Simulation summary

| Crystal | Symmetry | System | Functional | Remark | Result | measured |
|---|---|---|---|---|---|---|
| Cu5Al | P2/m | (001) surface, 6.3 Å film | MACE-MPA-0 (machine-learned potential) | - | surface formation energy 1.31 J/m^2 | - |
| NiSi (nickel monosilicide) | - | thin film exposing the (001) face, thickness ~14 Å, Co replacing the outermost Ni atoms | PBE+rVV10L | - | WF 4.59 eV | - |
| ordered Hf0.5Zr0.5S2 | - | isolated sheet | optB88-vdW | - | calculated bandgap 1.07 eV | - |
| Ga4C | R-3m, No. 166 | - | PBE | - | density of states within about 0.4 eV of the Fermi energy 0.288 states/eV per atom | - |
| InGaSeTe | R3m | - | HSE06@PBE | doubtful: the step to a band edge, which was taken from another method's bands, may not hold here | calculated bandgap 0.27 eV | - |
| ordered Sn0.625Ge0.125Si0.25 | Cm, No. 8 | - | GFN1-xTB (tight binding) | - | GH 19.12 GPa; VRH Young's modulus 51.79 GPa; highest Γ-point phonon frequency of the simulation cell 347.6 cm^-1; ΔE_mix vs. R3m Ge3Si and R3m Sn3Si -93.70 meV/atom; polycrystalline Poisson's ratio ν (Hill average) 0.354; HV (empirical estimate) 2.887 GPa | - |
| HfMoCN | P3m1 | (11-20) surface, 5.9 Å film | LDA | - | WF 3.82 eV | - |
| (0001) magnesium metagermanate ilmenite surface | - | film thickness 9.2 Å | HSEsol | - | calculated bandgap 5.51 eV | bulk MgGeO3 (Pbca): optical gap 5.68 eV (polycrystal, 295 K, diffuse reflectance) |
| (11-20) NiPt surface | R-3m, No. 166 | film thickness 5.3 Å | PBEsol | doubtful: it includes the strain energy of another functional's geometry | surface formation energy 2.74 J/m^2 | - |
| ζ-Nb4C3 | - | neutral Nb vacancy (3-fold site), 28-atom supercell | PBE | - | density of states within about 0.4 eV of the Fermi energy 0.386 states/eV per atom | - |
| (100) HInO2 surface | Pmn21, No. 31 | film thickness 8.1 Å | SevenNet-0+D3(BJ) (machine-learned potential) | - | surface formation energy 1.40 J/m^2 | - |
| YScInN3 | P3m1, No. 156 | - | PBE | - | electron effective mass m* 0.47 m_0 | - |
| ThNi | Pnma, No. 62 | Mn incorporated on the Ni sublattice (site 2 of 2), 1-in-16 replacement | r2SCAN | - | density of states within about 0.4 eV of the Fermi energy 0.836 states/eV per atom | - |
| Y6InAlN8 | C2/m | C substituting for N (site 3 of 4), 12.5% C | RPBE | - | net spin magnetisation per cell 0.993 μB; largest on-site spin moment 0.480 μB | - |
| ordered In0.25Ga0.25Al0.5N | Pm, No. 6 | - | HSEsol | - | calculated widest gap in the density of states around EF 2.744 eV; calculated energy gap between occupied and unoccupied states 2.744 eV | - |
| InSe | - | Ga substituting for In in a sheet, 1 in 16 | PBEsol | - | calculated widest gap in the density of states around EF 1.699 eV; calculated energy gap between occupied and unoccupied states 1.699 eV | - |
| (110) ordered In0.5Ga0.5N surface | I-42d, No. 122 | film thickness 6.8 Å | PBE | - | surface formation energy 1.42 J/m^2 | - |
| B20 manganese monosilicide | - | neutral Si on the Mn site, 32-atom supercell | PBEsol | - | average outward displacement of the defect's nearest neighbors 0.032 Å; maximum host-atom displacement Δr_max 0.159 Å | - |
| HfZrIn2 | P21/m | (010) surface, 8.2 Å film | PBEsol | - | calculated bandgap 0.00 eV | - |
| Ta3Nb2VAsP5 | Cm, No. 8 | - | PBEsol | - | density 9.098 g/cm³; average nearest-neighbour interatomic distance 2.472 Å; lattice parameter a 11.70 Å; length of lattice vector b 3.318 Å; c 9.893 Å; conventional unit-cell parameter β 106.4 degrees | - |
| ZrTe2 (zirconium ditelluride) | P-3m1, No. 164 | - | PBE+D3(BJ) | - | atomic volume 28.4 Å3/atom | - |
| GaAl5As6 | Pmm2, No. 25 | - | PBE0 | - | calculated bandgap 2.83 eV | - |
| hcp Ru | P63/mmc | (10-10) surface, 14.1 Å film | PBEsol | doubtful: it includes the strain energy of another functional's geometry | surface formation energy 3.45 J/m^2 | - |
| CaPbSnHfO6 | Pmm2, No. 25 | - | PBEsol | - | formation enthalpy -2.38 eV atom⁻¹ | - |